We ran DFT (PBEsol) on Cd2STe (space group R-3m, rhombohedral) and found that its density of states within about 0.2 eV of the Fermi energy is 0.257 states/eV per atom and its average Fermi velocity is 5.303 10⁵ m/s.
When epsilon-hafnium dihydride is calculated with DFT-LDA (remark: doubtful: it includes the strain energy of another functional's geometry), the enthalpy of formation is -0.77 eV atom⁻¹. As measured, HfH2 (I4/mmm) has a formation enthalpy of -142 kJ/mol, or -0.4906 eV/atom (H2 reaction calorimetry at 334 K).
We ran GW (G₀W₀@PBE) on β-cristobalite SiO2 (space group I-42d) and found that its calculated energy gap is 9.03 eV. As measured, SiO2 (quartz, P3121) has a band gap of 9.0 eV (approximate).
When rock-salt barium sulfide (space group Fm-3m, cubic) (biaxially strained by +1% in the (001) plane, cell otherwise fixed) is calculated with GW (G₀W₀@PBE), the calculated smallest valence-to-conduction band gap at the same k-point is 3.726 eV. Measurements on unstrained BaS (NaCl structure, Fm-3m) find a smallest direct gap of 3.94 eV (2 K, at X).
When WC-type molybdenum monocarbide is calculated with vdW-DF-C09, the density of states within about 0.2 eV of the Fermi energy is 0.214 states/eV per atom and the average Fermi velocity is 5.641 10⁵ m/s.
When VWSi (space group F-43m, cubic) is calculated with DFT (PBEsol), the density is 8.705 g/cc, the mean nearest-neighbor separation is 2.535 Å, the lattice parameter a is 5.854 Å and the average nearest-neighbor distance at the 8-coordinate W site is 2.535 Å.
When VCr (space group Pm-3m, cubic) is calculated with DFT (PBEsol), the bulk modulus B is 238 GPa.
We ran DFT (PBE) on GaScN2 (space group R3m, rhombohedral) (in the GaAlN2 lattice) and found that its calculated energy gap is 2.95 eV.
When 2H-SiC (space group P63mc) (+2.4% uniaxial strain along [0001]) is calculated with DFT (PBEsol), the E_strained − E_unstrained is 9.624 meV/atom and the applied uniaxial stress (σ > 0 for tension) is 12.32 GPa.
We ran DFT (PBEsol) on D022 TaGa3 (biaxially strained by +2.4% in the (001) plane, cell otherwise fixed) and found that its calculated energy gap is 0.00 eV.
We ran DFT (PBEsol) on B2 TiRu (space group Pm-3m) (+1% biaxial strain in the (001) plane, other dimensions held) and found that its mean nearest-neighbor separation is 2.656 Å, its shortest Ti–neighbor distance in the first coordination shell is 2.656 Å and its longest Ti–neighbour distance in the first coordination sphere is 2.656 Å.
We ran DFT-LDA on BaScGeH (space group P-6m2, hexagonal) and found that its lowest zone-center optical phonon frequency (negative if imaginary) is 105.0 cm⁻¹.
We ran DFT (PBEsol) on hexagonal close-packed rhenium (at 10 GPa) and found that its ρ × λ parallel to the c axis is 4.397 10⁻¹⁶ Ω m².
We ran DFT (PBEsol) on MgCNi3 (space group Pm-3m) and found that its bulk modulus B is 193 GPa. Experiment gives it a bulk modulus of 156.9 GPa (powder, synchrotron XRD in a diamond anvil cell to 32 GPa).
We ran GFN1-xTB (tight binding) on InAlP2 (space group P-4m2) (+1.6% biaxial strain in the (100) plane) and found that its E_strained − E_unstrained is 4.575 meV/atom and its mean biaxial stress (tension positive) is 1.926 GPa.
We ran DFT (PBEsol) on antiperovskite La3AlN (space group Pm-3m, cubic) (in the La3InN lattice) and found that its bulk modulus B is 66 GPa.